[r2SCAN] ordered LiVSe1.5S0.5 (space group P3m1): atomic volume = 16 A^3/atom
[r2SCAN] Hg9Li (space group Pmmm): electronic density of states near the Fermi level (within about 0.2 eV) = 0.268 states/eV per atom
[PET-OMat-S (machine-learned potential)] NiDySb (space group P42/mmc): atomic volume = 22 A^3/atom; vs experiment: NiDySb (F-43m): volume = 20.92 Å³/atom (diffraction)
[GW (G0W0@r2SCAN)] HgF (dimercury difluoride) (space group I4/mmm), at 0.5 GPa: computed energy gap = 3.5 eV
[HSE06] Ru4LaCaGe4 (space group P4/mmm): computed energy gap = 0.0 eV
[HISS+SOC] Co3WSi5 (space group I-4m2), -0.8% biaxial strain in the (001) plane: electronic density of states near the Fermi level (within about 0.2 eV) = 0.164 states/eV per atom
[r2SCAN] GaAl4N4As (space group I-4m2), +3% uniaxial strain along [001]: mean transverse strain ε_trans = -1.028 %
[HSE06] BaLaAlO4 (space group I4mm): atomic volume = 13 A^3/atom
[PBEsol] CuRu2Co (space group P4/mmm): longitudinal sound velocity v_l (polycrystalline) = 6.176 km/s, polycrystalline shear wave velocity = 3.275 km/s, θ_D from the mean sound velocity = 474.2 K
[rVV10] CH4N2Se (space group P-421m), +3% biaxial strain in the (001) plane (remark: doubtful): directionally averaged hole effective mass (harmonic mean) = 2.239 mₑ
[LDA] Co2Np (space group Fd-3m), +1.5% biaxial strain in the (001) plane (remark: doubtful): atomic volume = 13 A^3/atom; vs experiment: unstrained Co2Np (Fd-3m): volume = 14.56 Å³/atom (diffraction)
[PBEsol] Fe2Co2Al (space group R-3m): magnetization M = 1.5 μB per atom